PBE0 gives Ba3Zr2Nb2O12 (R-3m, #166) a calculated energy band gap of 4.24 eV.
DFT (PBEsol) predicts that a freestanding sheet of Ge4Te3SSe4 has a calculated energy band gap of 0.00 eV.
AM05 gives FeCoPd (I4mm, #107) a calculated energy band gap of 0.00 eV.
HSE06@PBE predicts that the (11-20) surface of wurtzite AlN (P63mc) (6.3 Å film) has a calculated energy band gap of 4.03 eV. Measurements on bulk AlN (wurtzite, P63mc) find a band gap of 6.23 eV (direct).
B3PW91 predicts that B1 lead sulfide has a calculated energy band gap of 1.53 eV. Experiment gives PbS (Fm-3m) a band gap of 0.41 eV (cubic, 298 K).
DFT (PBE) gives the (11-20) surface of CdSnTe3 (R3m) (8.7 Å film) a calculated energy band gap of 0.76 eV.
r2SCAN meta-GGA predicts that a freestanding sheet of ordered Mg0.5Cd0.5Cl2 (C2/m, #12) (2-layer) has a calculated energy band gap of 4.80 eV.
DFT (PBE) gives ZrNbCN (P3m1, #156) a calculated energy band gap of 0.00 eV.
PBEsol+SOC predicts that SrAlGe (P-6m2, #187) has a calculated energy band gap of 0.00 eV. In experiments on it, the band gap is 0 eV (a metal, no gap).
HSE06@PBE predicts that HfO2 (P42/nmc) has a calculated energy band gap of 6.48 eV. When HfO2 (phase not stated) is measured, the band gap is 5.6 eV (approximate, gate dielectric).
DFT (PBE) predicts that CrB-type nickel monoboride has a calculated energy band gap of 0.00 eV. Experiment gives NiB (Cmcm) a band gap of 0 eV (metallic, no gap).
HSE06@PBE predicts that a lithium zinc antimonide(11-20) slab (P63mc, #186) (t_film = 4.3 Å) has a calculated energy band gap of 1.39 eV.
r2SCAN meta-GGA gives cotunnite (PbCl2) (Pnma) a calculated energy band gap of 4.31 eV. When it is measured, the band gap is 4.86 eV (probably a direct gap, at an unstated temperature, from optical spectra, on microcrystals embedded in NaCl).
vdW-DF-cx predicts that ordered Mg0.5Zn0.5Se (P63mc, #186) has a calculated energy band gap of 1.87 eV.
LDA (VWN) gives zinc-blende gallium bismuthide (F-43m, #216) a calculated energy band gap of 0.00 eV.
GW (G0W0@PBE) gives BeCdO2 (Pmn21, #31) a calculated energy band gap of 2.04 eV.